{"compound": "monoclinic Cr(BF4)F", "space_group": "No. 15", "method": "r2SCAN+U", "bulk modulus [GPa]": 13}
{"compound": "monoclinic lanthanum magnesium tantalum oxide (LaMg2TaO6)", "space_group": "No. 4", "method": "r2SCAN", "bulk modulus [GPa]": 151}
{"compound": "triclinic NaBaAlWO6", "space_group": "No. 1", "method": "HSE06", "theoretical least direct gap [eV]": 4.82}
{"compound": "monoclinic GeSb2Se5", "space_group": "No. 14", "method": "HSE06+D3", "volume [Å³/atom]": 27}
{"compound": "orthorhombic nickel chromium sulfide (Ni2CrS4)", "space_group": "No. 74", "method": "r2SCAN", "volume [Å³/atom]": 16}
{"compound": "tetragonal titanium tin ruthenium oxide (Ti2SnRu3O12)", "space_group": "No. 109", "method": "r2SCAN+U", "largest atomic moment [μB]": 1.01, "magnetisation [T]": 0.00}
{"compound": "beta-TeO3", "method": "SCAN", "net moment [μB/atom]": 0.0}
{"compound": "cubic KBaNbMoO6", "space_group": "No. 215", "method": "r2SCAN", "energy of formation [eV/atom]": -2.7}
{"compound": "monoclinic iron indium hafnium oxide (FeInHf2O6)", "space_group": "No. 14", "method": "r2SCAN+U", "remark": "the magnetic order is undecided", "largest atomic moment [μB]": 3.37, "magnetisation [T]": 0.34, "lead of parallel spins over the best other order [meV per magnetic atom]": 0.0}
{"compound": "tetragonal scheelite BiVO4", "space_group": "No. 88", "method": "an optimally tuned hybrid (PBE-based)", "tuned share of exact exchange at short range [%]": 18.0, "spread of the Wannier function that it's tuned on [Å²]": 1.07}
{"compound": "cubic Nb3Mo intermetallic", "space_group": "No. 225", "method": "r2SCAN", "net moment [μB/atom]": 0.0}
{"compound": "monoclinic nickel sulfide (Ni11S24)", "space_group": "No. 10", "method": "r2SCAN", "remark": "metallic, and in good metals electrons carry most of the heat", "Debye mean of the sound speeds [km/s]": 4.10, "highest sound speed in any direction [km/s]": 6.77, "lowest sound speed in any direction [km/s]": 3.39, "acoustic impedance of a polycrystal [MRayl]": 26.4, "least lattice thermal conductivity at 300 K by Cahill's model [W/(m K)]": 1.04}
{"compound": "InCr2BS6", "space_group": "P21/c", "method": "r2SCAN+rVV10", "net moment [μB/atom]": 0.0}
{"compound": "monoclinic titanium tantalum fluoride (TiTaF7)", "space_group": "No. 12", "method": "r2SCAN+U+rVV10", "density [g/cm³]": 5.24, "energy above competing phases [meV/atom]": 25}
{"compound": "Mg2TaO4", "space_group": "Imm2", "system": "no spin", "method": "r2SCAN", "energy of formation [eV/atom]": -2.9}
{"compound": "Fe2MnAl", "space_group": "I4/mmm", "expt.": "Fe2MnAl (Fm-3m): saturation moment per atom = 0.33 μB (spontaneous magnetisation)", "method": "r2SCAN", "net moment [μB/atom]": 0.0}
{"compound": "hexagonal NbMoZn4 intermetallic", "space_group": "No. 186", "method": "r2SCAN", "volume [Å³/atom]": 14}
{"compound": "hexagonal iron ruthenium boride (FeRu2B)", "space_group": "No. 187", "method": "r2SCAN", "energy of formation [eV/atom]": -0.1}
{"compound": "orthorhombic lead bismuth magnesium oxide (PbBi2MgO8)", "space_group": "No. 44", "method": "r2SCAN", "shear modulus [GPa]": 61, "Young's modulus [GPa]": 159}
{"compound": "orthorhombic rubidium samarium antimonide (Rb3SmSb2)", "space_group": "No. 72", "system": "ISPIN = 1", "method": "r2SCAN+rVV10", "remark": "4f levels left out", "theoretical least direct gap [eV]": 1.26}
{"compound": "(321)-oriented β-Mn-type Mo3Al2C surface", "method": "r2SCAN", "surface energy [J/m2]": 2.4}
{"compound": "monoclinic niobium copper boride (Nb5CuB3)", "space_group": "No. 6", "method": "r2SCAN", "net moment [μB/atom]": 0.0}
{"compound": "trigonal Ti2C", "space_group": "No. 166", "system": "double counting: fixed, bands: r2scan, kelvin: 600", "method": "r2SCAN+DMFT at 600 K with a fixed double counting, paramagnetic", "paramagnet's gap by DMFT [eV]": 0.0, "mass enhancement by DMFT": 1.14, "paramagnet's largest lasting local moment along one axis by DMFT [μB]": 0.07, "largest instantaneous local moment along one axis by DMFT [μB]": 1.55}
{"compound": "monoclinic iron technetium oxide (Fe2TcO5)", "space_group": "No. 15", "method": "r2SCAN+U", "bulk modulus [GPa]": 221}
{"compound": "(111)-oriented L12 CrPt3 surface", "space_group": "No. 221", "method": "r2SCAN", "work function [eV]": 5.2}
{"compound": "Cs2AgMnCl6", "space_group": "I4/mmm", "method": "HSE06", "energy of formation [eV/atom]": -1.5}
{"compound": "La2NiMnO6", "space_group": "P-1", "method": "PBE0", "theoretical least direct gap [eV]": 3.49, "density [g/cm³]": 6.64, "energy above competing phases [meV/atom]": 87}
{"compound": "Rb3AsSe4", "space_group": "Pnma", "system": "(011) surface", "method": "r2SCAN", "surface energy [J/m2]": 0.2}
{"compound": "L21 Ni2ZrGa", "method": "r2SCAN", "density [g/cm³]": 8.30, "energy above competing phases [meV/atom]": 66, "cohesive energy [eV/atom]": 5.00, "states at Fermi level [per eV per atom]": 0.80}
{"compound": "Na15Sn4ReO18F2", "space_group": "P-1", "method": "G₀W₀@HSE06", "least direct gap by G0W0 from HSE06 [eV]": 5.27, "excess of the least direct gap over the band gap by G0W0 from HSE06 [eV]": 0.01}
{"compound": "orthorhombic iron cobalt silicide (FeCoSi)", "space_group": "No. 62", "method": "r2SCAN", "density [g/cm³]": 7.16, "energy above competing phases [meV/atom]": 193, "cohesive energy [eV/atom]": 4.88, "states at Fermi level [per eV per atom]": 0.47}
{"compound": "rhombohedral manganese oxide (MnO3)", "space_group": "No. 167", "method": "r2SCAN", "energy of formation [eV/atom]": -1.0}